DFT results

At the r2SCAN meta-GGA level, Rb2Sb2STe3 [No. 1] shows an average ε_∞ of 6.400 and a directionally averaged long-wavelength refractive index of 2.530.

At the GGA-PBEsol level, K2Ca2BiAs [No. 99] (biaxially strained by -0.75% in the (001) plane) (remark: doubtful) shows a total (electronic + ionic) dielectric constant of 15.3.

According to r2SCAN meta-GGA, BaAg2SnS2Se2 [No. 5] (biaxially strained by +1% in the (001) plane) has a cell volume per atom of 27.3 Å³ per atom.

According to HSE06 hybrid DFT, Ti2Si3C5 [P3m1] has a cell volume per atom of 11.3 Å³ per atom.

According to r2SCAN meta-GGA, CdAg [No. 129] has a formation enthalpy of -0.03 eV atom⁻¹. Experiment gives CdAg (Pm-3m) a formation enthalpy of -18 kJ/mol.

At the AM05 level, HfZr3Pt2 [No. 99] shows a formation enthalpy of -0.73 eV atom⁻¹.

According to r2SCAN meta-GGA, Hf5Pt3 [No. 115] ([001] axis strained uniaxially by +1%) has a mean ε_trans of -0.267 %.

According to r2SCAN meta-GGA, tantalum trialuminide [No. 123] has a mean Fermi velocity ⟨v_F⟩ of 6.573 10⁵ m/s.

According to GGA-PBEsol, Ga2AlN2P [No. 44] (biaxially strained by +1.6% in the (001) plane) has an E_strain of 3.820 meV atom⁻¹ and a direction-averaged in-plane stress σ_ip (positive for tension) of 2.942 GPa.

At the GGA-PBEsol level, Ca2IrGaN [P4/mmm] shows an average DOS within approximately ±0.2 eV of the Fermi level of 0.488 states/eV per atom.

According to TASK, RbZnP [No. 194] has a calculated energy gap of 2.02 eV.

At the AM05 level, MnW3V8 [No. 115] shows a magnetization M of 0.16 μB per atom.

At the MS2 level, CsRbCaCl4 [No. 107] (biaxially strained by +1.2% in the (001) plane) shows an E_strain of 1.604 meV atom⁻¹ and a direction-averaged in-plane stress σ_ip (positive for tension) of 0.535 GPa.

According to sX-LDA, Ga3VO7 [No. 160] (biaxially strained by +1% in the (11-20) plane) has a calculated min. direct gap of 4.975 eV.

At the PET-OMAD-S (machine-learned potential) level, TiTaAl6 [No. 12] shows a formation enthalpy of -0.36 eV atom⁻¹.

According to EV93, theta-MnN [I4/mmm] (-1.5% uniaxial strain along [110]) has a magnetization M of 0.00 μB per atom.

At the N12 level, NaCd2GaSe4 [I-42m] shows a hole eff. mass (directional harmonic avg.) of 0.323 m₀.

According to HSE06 hybrid DFT, TaMoSi4C6 [No. 156] has a formation enthalpy of 0.06 eV atom⁻¹.

At the MACE-MPA-0 (machine-learned potential) level, Ti2NiAu [No. 99] (biaxially strained by -1.2% in the (100) plane) (remark: without LO-TO splitting) shows a highest optical phonon frequency at Γ of 289 cm-1.

According to HISS, Sc2GaSi2 [No. 127] has a minimum optical phonon frequency ω_min at the Γ point (imaginary modes negative) of 97.52 cm-1.

According to r2SCAN meta-GGA, CuIn5 [No. 123] has a cell volume per atom of 23.1 Å³ per atom.

According to r2SCAN meta-GGA, Na2SnGeBr6 [No. 146] (remark: doubtful: the cell's symmetry or starting geometry may have kept it from a lower structure) has a cell volume per atom of 31.1 Å³ per atom.

According to HSE06+BSE, AlB4N5 [No. 44] (at 6 GPa) has a real part of the complex refractive index at 589 nm with excitonic effects of 2.150.

According to DFT-LDA, Cs2SeF2Br2Cl2 [No. 69] has a hole eff. mass (directional harmonic avg.) of 2.211 m₀.